According to r2SCAN, Cs2OsO4 (space group P21/c) has an E_form of -1.52 eV atom⁻¹. According to r2SCAN+rVV10, from the optical spectrum, α-gold monoselenide has a plasma frequency of the Drude term of 1.81 eV. At the linear response in PBEsol level, B2 PdAl (space group Pm-3m) shows an electron-phonon interaction constant λ of 0.44. According to r2SCAN, HgBC4N4 (space group R-3) has a total magnetic moment per atom of 0.00 Bohr magnetons per atom. According to HSE06, GeO2 (space group I41/amd) has a theoretical minimum direct band gap of 5.16 eV. In the lab, GeO2 (rutile, P42/mnm) shows a band gap of 4.68 eV. At the HSE06 level, Ba2Mg2SnN4 (space group Ibam) shows a theoretical E_g of 2.69 eV. According to r2SCAN, Fe4ZnB4 (space group P-4m2) has a shear modulus G of 140.7 GPa and an E of 344 GPa. According to PBEsol with the coupling to phonons, LaIr3Al2 (space group P6/mmm) has a linear specific heat coefficient of 22.24 mJ/(mol K²). According to r2SCAN, Ni3Si7P10 (space group Cm) has a formation energy with respect to competing phases of 17 meV per atom and an electronic density of states at the Fermi level N(E_F) of 0.31 per eV per atom. According to PBEsol, harmonic, RbAc2CuTeSe3 (space group Cmcm) (element: Rb) has a one-dimensional root mean square displacement of rubidium atoms at 298 K (PBEsol) of 0.175 angstrom. According to HSE06+D3, Si4CH3Br (space group P3) has a theoretical minimum direct band gap of 2.41 eV, a volumetric mass density of 2.42 g/cm³ and a formation energy with respect to competing phases of 63 meV per atom. According to r2SCAN, B2 table salt (space group Pm-3m) has an average volume per atom of 20.8 Å^3/atom. In experiments on NaCl (Fm-3m), the volume is 22.19 Å³/atom (diffraction).